Calculated properties

crystal & space group & system & functional & remark & result & measured \\
\hline
Cs2CaPbBr6 & Fm-3m & - & HSE06 & - & calculated minimum direct band gap 4.651 eV; orientationally averaged effective hole mass (harmonic average) 1.216 m0 & - \\
Ni3Au2CuSn2 intermetallic & Pm, no. 6 & uniaxially strained by -1.2% along [100] & r2SCAN & - & calculated band gap 0.00 eV & - \\
Sn5S2Se2Te & R3m, no. 160 & same cell size and shape as Pb5S2Se2Te & r2SCAN & - & mean nearest-neighbour (NN) spacing 2.902 angstrom; ⟨d_NN⟩ (Sn site, 6-fold coordination) 3.097 angstrom & - \\
KCrSe2 (potassium chromium selenide) & R-3m, no. 166 & - & PBEsol+DMFT & - & maximum long-time d-shell magnetic moment in the paramagnetic phase 3.216 Bohr magnetons; largest instantaneous d-shell moment m_inst 3.415 Bohr magnetons & - \\
cyclododecasulfur (S) & - & at a pressure of 1.5 GPa & r2SCAN+D3(BJ) & - & maximum distance from S to its first-shell neighbors 2.049 angstrom; ΔV/V_0 -9.179 % & - \\
Ga4NP2As & Cm & -1.5% uniaxial strain along [001] & PET-OMat-S (machine-learned potential) & - & V/N 18.7 Å^3/atom & - \\
LiO & Fm-3m & - & PBEsol & - & density of states within about 0.2 eV of the Fermi energy 1.234 states/eV per atom; mean carrier speed at the Fermi energy 2.533 10⁵ m/s; relative energy vs. the P63/mmc polymorph 509.2 meV/atom & - \\
Na2ScRuO6 (sodium scandium ruthenium oxide) & Fm-3m, no. 225 & - & r2SCAN & - & V/N 12.1 Å^3/atom & - \\
C26H16 & P-1, no. 2 & at a pressure of 2 GPa & vdW-DF2 & - & V/N 8.5 Å^3/atom & C26H16 (P-1) at ambient pressure: volume = 9.36 Å³/atom (123 K, diffraction) \\
Sc2BC2 & I4/mmm, no. 139 & - & r2SCAN & without LO-TO splitting & highest phonon wavenumber at q = 0 (without LO–TO splitting) 1339 cm^-1 & - \\
LiVSe2 (lithium vanadium selenide) & R3m, no. 160 & biaxially strained by +1.5% in the (0001) plane, cell otherwise fixed & LDA & - & orientationally averaged effective hole mass (harmonic average) 1.189 m0; total energy per atom referenced to zero strain 4.356 meV/atom; mean biaxial stress (tension positive) 2.977 GPa & - \\
C3H2F6O4S2 & P21, no. 4 & at a pressure of 2 GPa & rVV10 & - & calculated band gap 5.23 eV & - \\
Ti2NiSi2 (titanium nickel silicide) & P4/mbm, no. 127 & - & SevenNet-0 (machine-learned potential) & - & lowest optical phonon frequency at Γ (imaginary shown as negative) 113.8 cm^-1 & - \\
Ta3W2Ni intermetallic & Cmmm, no. 65 & - & MACE-MPA-0 (machine-learned potential) & without LO-TO splitting & highest phonon wavenumber at q = 0 (without LO–TO splitting) 168 cm^-1 & - \\
Lu8AsP3Sb4 & I4/mmm, no. 139 & - & PBEsol+SOC & - & V/N 23.8 Å^3/atom & - \\
MnAl2PbO6 (manganese aluminum lead oxide) & R3, no. 146 & - & HSE06 & not the ground state & density 6.655 g/cm³; mean nearest-neighbour (NN) spacing 1.919 angstrom; a-axis length 5.108 angstrom; lattice parameter c 13.65 angstrom; ⟨d_NN⟩ (Pb site, 6-fold coordination) 2.504 angstrom & - \\